DFT results

[HSE03] IPPbSr [R3m, no. 160], 2D sheet, number of layers: 1 (remark: doubtful): VBM depth below vacuum = 6.4 eV
[PBEsol+D3(BJ)] w-AlN, (10-10) face, 5.4 Å thick: VBM depth below vacuum = 5.8 eV; vs expt.: AlN (P63mc): ionisation energy = 9.5 eV (air-exposed epitaxial film, unchanged after sputter and anneal, synchrotron ARUPS)
[HSE06@PBE] Al2GaP3 [P3m1, no. 156], (11-20) face, 3.8 Å thick: VBM depth below vacuum = 6.4 eV
[PBE] Ag2ClBr [R-3m], (11-20) surface, 7.9 Å film: VBM depth below vacuum = 5.6 eV
[PBE] AlAs3I3Li3Sc2 [P31m, no. 157], (10-10) face, 6.0 Å thick: VBM depth below vacuum = 5.0 eV
[PBE0@PBE] Ge2TeSe [Pmc21], sheet, 2 layers (remark: doubtful: the cells may differ in a second way, such as a distortion that only some of them made, so their differences needn't come from the stated change): VBM depth below vacuum = 4.7 eV
[PBEsol] GeSi5 [Imm2, no. 44], (010) face, 5.8-Å-thick slab passivated with hydrogen: VBM depth below vacuum = 4.7 eV
[PBE] ScSe2Tl [R-3m, no. 166], (11-20) face, 5.9 Å thick: VBM depth below vacuum = 4.3 eV
[SCAN] B1 NY, (001) face, 17.2 Å thick: VBM depth below vacuum = 3.4 eV
[r2SCAN+D3(BJ)] BrNZr [Pmmn, no. 59], 2D sheet, 3L: VBM depth below vacuum = 6.7 eV
[r2SCAN] CGeSi2 [P3m1, no. 156], (11-20) face, 3.4 Å thick: VBM depth below vacuum = 4.7 eV
[HSE06@PBE] HfSnO4 [Cmmm], (100) surface, 13.6 Å film: VBM depth below vacuum = 8.8 eV
[PBEsol] NaLaO2, (110) film, about 8 Å thick: VBM depth below vacuum = 3.4 eV
[PBE] baddeleyite O2Ti, (001) face, 10.0 Å thick: VBM depth below vacuum = 7.6 eV; vs expt.: O2Ti (P42/mnm): ionisation energy = 7.36 eV (single crystal, (001) face, photoelectron spectroscopy)
[LDA] VReSeS3, sheet (remark: doubtful): VBM depth below vacuum = 5.5 eV
[PBE] alpha-PbO2-type O2Sn [Pbcn, no. 60], (100) face, 7.2 Å thick: VBM depth below vacuum = 7.9 eV; vs expt.: O2Sn (rutile, P42/mnm): ionisation energy = 8.5 eV
[r2SCAN] HfO4Zr [Pmmn, no. 59], (010) face, 3.5 Å thick: VBM depth below vacuum = 6.4 eV
[PBE+D3(BJ)] In4SSe3 [Pm, no. 6], 2D sheet, 2L (remark: doubtful): VBM depth below vacuum = 5.7 eV
[PBE] GeAs, sheet: VBM depth below vacuum = 5.2 eV
[LDA] In3P2Sb [I-4m2], (100) surface, 6.5 Å film: VBM depth below vacuum = 4.9 eV
[vdW-DF-cx] In3GaSb4 [Cm], (010) surface, 11.5 Å film: VBM depth below vacuum = 4.5 eV
[rev-vdW-DF2] Bi3SbTe6 [Pm, no. 6], 2D sheet, number of layers: 1: VBM depth below vacuum = 5.4 eV
[revPBE+D3(BJ)] GaInSe2 [P-3m1, no. 164], 2D sheet, 3L (remark: doubtful): VBM depth below vacuum = 5.3 eV
[HSE06@PBE] zinc blende InP, (110) face, 6.3 Å thick: VBM depth below vacuum = 5.6 eV; vs expt.: ionisation energy = 5.69 eV ((110) face, photothreshold)
[r2SCAN] Al2In2OS5 [C2, no. 5], (100) face, 9.1 Å thick: VBM depth below vacuum = 5.8 eV
[RPBE] HfO4Ti [C2/m, no. 12], (100) face, 10.1 Å thick: VBM depth below vacuum = 5.6 eV
[PBE+rVV10L] BiSbSnTe4 [R3m, no. 160], 2D sheet, 2L (remark: doubtful): VBM depth below vacuum = 4.8 eV
[PBE] Hg2SSe [P3m1, no. 156], (11-20) face, 6.4 Å thick: VBM depth below vacuum = 5.6 eV
[LDA] SSe2Sn4Te [Pm, no. 6], 2D sheet, 2L: VBM depth below vacuum = 4.4 eV
[WC] Cu2InO4Sc [P-3m1, no. 164], (11-20) face, 8.1 Å thick: VBM depth below vacuum = 4.2 eV
[PBEsol] wurtzite AlAs [P63mc, no. 186], (10-10) face, 6.9 Å thick: VBM depth below vacuum = 5.4 eV; vs expt.: AlAs (F-43m): ionisation energy = 6 eV
[r2SCAN] Bi2GeSb2Se8Sn, 2D sheet (remark: doubtful): VBM depth below vacuum = 5.6 eV